Experimentally, Sr2TiO4 (I4/mmm) has a band gap of 3.46 eV (K2MgF4-type layered perovskite, powder, diffuse reflectance spectroscopy). Within vdW-DF3-opt2, Ruddlesden-Popper Sr2TiO4 [I4/mmm] is found to have a computed widest gap near the Fermi level of 2.013 eV and a computed gap between filled and empty levels of 2.013 eV. Within GGA-PBEsol, a Cd atom occupying a Tl lattice site (CdTl) (next to 2 At and 4 Br) in Tl₄Br₃At [Cmmm, no. 65] (1/16 substitution) (remark: doubtful: the moment doesn't fit the electron count, so bands are partly filled on this k-mesh) is found to have a computed widest gap near the Fermi level of 1.202 eV and a computed gap between filled and empty levels of 0.000 eV. Experimentally, undoped AlCuTe2 (chalcopyrite, I-42d) has a band gap of 2.06 eV (300 K). Within RS-DDH, a Cr atom occupying an Al lattice site (CrAl) in chalcopyrite AlCuTe₂ (1/8 substitution) is found to have a computed widest gap near the Fermi level of 1.168 eV, a computed gap between filled and empty levels of 0.000 eV, a net spin moment of the cell of 3 μB and a largest spin moment on one atom of 3.595 μB. When Cd0.25Zn0.75O (alloy, P63mc) is measured, the band gap is 2.46 eV (film, near-band-edge luminescence). Within HSE06, a Ga atom occupying a Cd lattice site (GaCd) in ordered Cd₀.₂₅Zn₀.₇₅O [I4̄2m, no. 121] (1/4 substitution) is found to have a computed widest gap near the Fermi level of 1.678 eV and a computed gap between filled and empty levels of 0.000 eV. Within r²SCAN, Sc substituting for Sr in CsSrF3 [Pm-3m] (1 in 8) (remark: doubtful: the moment doesn't fit the electron count, so bands are partly filled on this k-mesh) is found to have a computed widest gap near the Fermi level of 7.117 eV and a computed gap between filled and empty levels of 0.000 eV. An Al atom occupying an In lattice site (AlIn) in Ga₂In₄As₅Sb [P2, no. 3] (1/8 substitution) was studied in HSE06, where its computed widest gap near the Fermi level equals 0.590 eV and its computed gap between filled and empty levels equals 0.590 eV. A Bi atom occupying a Sb lattice site (BiSb) in SnCs₂Sb₂ [C2/c, no. 15] (1/12 substitution) was studied in r²SCAN+rVV10, where its computed widest gap near the Fermi level equals 0.867 eV and its computed gap between filled and empty levels equals 0.867 eV. Within r²SCAN50, neutral Mo on the Te site (MoTe) (site 1 of 3) in ordered MoS₁.₂₅Te₀.₇₅ [Pm, no. 6] (calculated in a cell of 24 atoms) (remark: doubtful: the cells may be in different spin or electronic states, so their differences needn't come from the stated change) is found to have a computed widest gap near the Fermi level of 2.490 eV, a computed gap between filled and empty levels of 2.490 eV and a largest spin moment on one atom of 2.762 μB. Within MS-PBEl, neutral Sb on the Au site (SbAu) in AuCs₂Sb [Cmcm, no. 63] (calculated in a cell of 32 atoms) is found to have a computed widest gap near the Fermi level of 0.812 eV and a computed gap between filled and empty levels of 0.812 eV. Within PBEsol+D3, SnCdO₂ [P1, no. 1] is found to have a computed widest gap near the Fermi level of 0.887 eV and a computed gap between filled and empty levels of 0.887 eV. Within PBEsol0, S substituting for O (site 3 of 3) in Hf3VO8 [C2/m] (1 in 32) is found to have a computed widest gap near the Fermi level of 3.436 eV, a computed gap between filled and empty levels of 3.436 eV, a net spin moment of the cell of 4 μB and a largest spin moment on one atom of 1.005 μB. An Al atom occupying a Hg lattice site (AlHg) in ZnHg₄SeTe₄ [I4̄, no. 82] (1/12 substitution) was studied in HSE06, where its computed widest gap near the Fermi level equals 0.347 eV and its computed gap between filled and empty levels equals 0.000 eV.